Crystal, Symmetry, System, experiment, Functional, Result
zinc-blende cadmium selenide, -, "(110) surface plane, 8.8 Å film", "CdSe (phase not stated): ionisation energy 6.62 eV (single crystal, (110) face, 1x1 surface)", WC, VBM depth below vacuum 5.78 eV
In₂AlSb₂As, P3m1, "(112̄0) surface plane, 6.6 Å film", -, PBEsol, ⟨d_NN⟩ 2.639 angstrom; distance between the top and bottom atomic planes of the slab 5.241 angstrom; minimum interatomic distance 2.423 angstrom
InGaSb₂, P3m1, "(112̄0) surface plane, 8.9 Å film", -, HSEsol, electron affinity 3.74 eV
M'-yttrium tantalate, -, -, "optical gap 5.1 eV (at an unstated temperature, from absorption and luminescence, on a powder)", PBE, computed band gap E_g 4.03 eV
TiSiO₄ (titanium orthosilicate), Pmc2₁, "(010) surface plane, 15.3 Å film", -, WC, computed minimum direct band gap 3.123 eV
PtSSe, P3m1, "ultrathin sheet, 2 layers", -, rev-vdW-DF2, ⟨d_NN⟩ 2.455 angstrom; vertical height h between the lowest and highest atoms 7.616 angstrom; average interlayer spacing 5.052 angstrom
MoC (molybdenum monocarbide), P6₃/mmc, "tin substituting for molybdenum, 1 in 18", -, PBEsol, lattice parameter along the a axis 2.910 angstrom; unit cell dimension c 5.670 angstrom; avg. dopant–NN distance (6 neighbors) 2.294 angstrom; atomic volume change ΔΩ/Ω_0 1.472 %
MgSn₂Br₆, P3̄1m, -, -, PBEsol, static dielectric constant 19.2